Computed values

crystal; space group; system; experimental value; method; volume per atom [Å^3/atom]
GeBiSbS₄; #119; at 8 GPa; -; MACE-MPA-0 (machine-learned potential); 21.6
rutile iridium oxide; -; -; volume = 10.68 Å³/atom (diffraction); MACE-MPA-0 (machine-learned potential); 11.1
TaNbMoSi₆; #3; -; -; DFT-PBE; 14.3
Cd₃S₂Se; #10; -0.8% biaxial strain in the (001) plane; -; DFT-PBEsol; 20.5
AuMn; #221; -; -; DFT-PBE; 16.5
ScGaP₂O₈; #81; -2% biaxial strain in the (001) plane; -; PET-OMAD-S (machine-learned potential); 16.7
B2 CoAl; Pm-3m; at 15 GPa; -; DFT (LDA); 10.3
LuGaAl₂O₆; #146; +1.2% biaxial strain in the (10-10) plane; -; CHGNet 0.3.0 (machine-learned potential); 10.3
Ga3AlN4; P3m1; -; -; SevenNet-0+D3(BJ) (machine-learned potential); 11.2
cubic hafnium oxide; #225; -; volume = 11.15 Å³/atom (diffraction); LAK; 10.9
Al; Im-3m; -; Al (Fm-3m): volume = 16.60 Å³/atom (diffraction); EAM (force field); 18.1
HfSnS₂Se₂; #156; -1.5% uniaxial strain along [11-20]; -; SevenNet-l3i5+D3(BJ) (machine-learned potential); 23.8